dimanganese arsenide, (100) surface slab, about 7 Å thick, with Fe for the outermost Mn | DFT (PBE) | density of states within about 0.2 eV of the Fermi level 0.812 states/eV per atom | spin polarisation near the Fermi level -13.85 % | largest spin moment on one atom 3.200 μB
RuCoIr2Si8 (Cmmm) | MACE-MPA-0 (machine-learned potential) (remark: doubtful: the cell and its end members may not have kept one structure) | energy of mixing from RuCo3Si8 and RuIr3Si8 in the Cmmm structure 10.09 meV/atom
TaNbC (P2/m), neutral C vacancy defect (Vac(C)) (next to 3 Nb and 3 Ta), 24-atom cell, from the pure elements | DFT (PBE) | defect formation energy 2.9 eV
(100) Ti2PtPdSi2 surface (Pmn2_1), 7.6 Å film | RPBE (remark: doubtful: it includes the strain energy of another functional's geometry) | surface energy 2.0 J/m²
Ni2SbPS6 (P31m) | rev-vdW-DF2 | energy of formation -0.3 eV per atom
(100) θ-alumina surface, 5.8 Å film | rigid-ion Morse (force field) | surface energy 1.7 J/m² [experiment: Al2O3 (phase not stated): mean surface energy = 0.905 J/m² (face)]
(10-11) titanium dioxide surface (P6_222), 7.8 Å film | DFT (PBE) | electron affinity 4.5 eV [experiment: TiO2 (phase not stated): electron affinity = 4.1 eV]
(11-20) ordered Cd0.5Zn0.5Se surface (P3m1), 4.1 Å film | DFT (PBEsol) | surface energy 0.3 J/m²
(111) GdTl3 surface (Pm-3m), 5.5 Å film | WC | largest spin moment on one atom 6.893 μB
(001) gallium niobate surface (C2/m), 12.6 Å film | r2SCAN meta-GGA | ionization potential 7.2 eV
Zr2TiN3 (P-3m1), substitutional Ta impurity at the Zr site (Ta(Zr)), 1 in 8 | DFT (PBEsol) | substitution energy 1.5 eV
YSc2F9 (P-3m1) | DFT (PBE) | density 2.674 g/cm³ | mean distance to the nearest neighbour 2.043 Å | lattice constant a 5.889 Å | lattice constant c 7.233 Å | mean distance from Sc to its 6 nearest neighbours 2.035 Å | mean distance from Y to its 6 nearest neighbours 2.184 Å
hcp magnesium | DFT (PBE) | volume 23 Å³ per atom [experiment: volume = 23.79 Å³/atom (diffraction)]
ordered Ge2.5Si0.5N4 (Pm), neutral N vacancy defect (Vac(N)) (site 6 of 8), 28-atom cell, from the pure elements | MACE-MPA-0 (machine-learned potential) | defect formation energy 1.9 eV
Al3P2As (Imm2), neutral Al vacancy defect (Vac(Al)) (next to 2 As and 2 P), 30-atom cell | r2SCAN meta-GGA | mean outward shift of the defect site's first shell of neighbours -0.113 Å | largest shift of a host atom 0.261 Å
RhPtO4 (Cmmm), neutral Rh vacancy defect (Vac(Rh)), 24-atom cell | DFT-LDA | density of states within about 0.4 eV of the Fermi level 0.666 states/eV per atom
(101) anti-ThCr2Si2-type La2BiO2 surface, 11.6 Å film | DFT (PBEsol) | surface energy 0.8 J/m²
CaCd2C3N6 (C2/m), (010) surface, 16.0 Å film | PBE0@PBE | theoretical smallest direct gap 4.482 eV
gallium arsenide | HSE06@PBE | theoretical smallest direct gap 0.774 eV [experiment: band gap = 1.42 eV (zincblende, 298 K)]
(100) Nb3V surface (Pmma), 4.8 Å film | r2SCAN meta-GGA | density of states within about 0.2 eV of the Fermi level 0.845 states/eV per atom
HfZrSnSe6 (P3m1), neutral Se vacancy defect (Vac(Se)) (site 5 of 6), 36-atom cell, from the pure elements | PBE+D3(BJ) | defect formation energy 3.5 eV
beta-lithium gallate | SevenNet-l3i5 (machine-learned potential) | volume 11 Å³ per atom [experiment: volume = 10.75 Å³/atom (diffraction)]
BiSbTe3 (R3m) | r2SCAN+D3(BJ) | theoretical band gap 0.2 eV
MgPb2 (P-6m2), Sb substituting for Pb (next to 6 Mg and 6 Pb), 1 in 16 | r2SCAN meta-GGA (remark: doubtful: it includes the strain energy of another functional's geometry) | substitution energy 0.0 eV